Computed values

1. tetragonal K6O2BrI (P4/mmm): GW (G0W0 from PBE) computed E_g^dir 1.960 eV
2. rhombohedral NbHfO4 (R-3m): SevenNet-l3i5 (machine-learned potential) (remark: without LO-TO splitting) ω_max(Γ) 549 1/cm
3. simple cubic Sn: LDA+SOC mean Fermi velocity ⟨v_F⟩ 13.66 10⁵ m/s
4. trigonal PbSiGe2 (P3m1), +1.5% biaxial strain in the (0001) plane, other dimensions held: DFT-r2SCAN total density of states (TDOS) at E_F 0.200 states/eV per atom
5. Mo2SeTe3 (Pm): r²SCAN+D3(BJ) heat of formation -0.37 eV per atom
6. monoclinic SnSi4Ge5 (Cm), -1.5% uniaxial strain along [010]: GFN1-xTB (tight binding) energy relative to the unstrained structure 1.703 meV atom⁻¹, axial stress under uniaxial loading (tensile positive) -1.513 GPa
7. rhombohedral AlCuTe2 (R-3m): PET-MAD-S 1.6 (machine-learned potential) B_0 63 GPa
8. FeCuO4 (Amm2): DFT (LDA) volume 8.9 Å³ per atom
9. Fe2CoNi (Fm-3m): rVV10 (remark: doubtful: it includes the strain energy of another functional's geometry) heat of formation 0.05 eV per atom
10. 1T-PtSe2 (P-3m1), +2.4% biaxial strain in the (0001) plane: DFT (LDA) computed E_g 0.00 eV [observed: PtSe2 (1T, P-3m1): band gap 0.62 eV (film, bilayer, scanning tunneling spectroscopy)]
11. wurtzite AlSb, -2.25% uniaxial strain along [0001]: RPBE+D3 (remark: without LO-TO splitting) ω_max(Γ) 330 1/cm [observed: unstrained AlSb (F-43m): highest zone-centre phonon 319 cm⁻¹ (infrared reststrahlen reflectivity)]
12. LiInSeTe (I212121), +1.5% biaxial strain in the (001) plane, other dimensions held: DFT-PBE harmonic mean of the directional hole effective masses 0.406 mₑ, energy relative to the unstrained structure 2.151 meV atom⁻¹, mean biaxial stress (tension positive) 0.790 GPa
13. rhombohedral HgRh2Cd4Si (R3m): DFT (LDA) heat of formation -0.04 eV per atom
14. monoclinic Ta3SbO10 (Pm), +0.8% uniaxial strain along [100]: HSE06@PBE computed E_g^dir 3.914 eV
15. orthorhombic Ta2SiGe (Pmm2), +1% uniaxial strain along [010]: DFT-PBEsol (remark: without LO-TO splitting) ω_max(Γ) 366 1/cm
16. tetragonal TaTi4C5 (I4/mmm): MACE-MPA-0 (machine-learned potential) B_0 291 GPa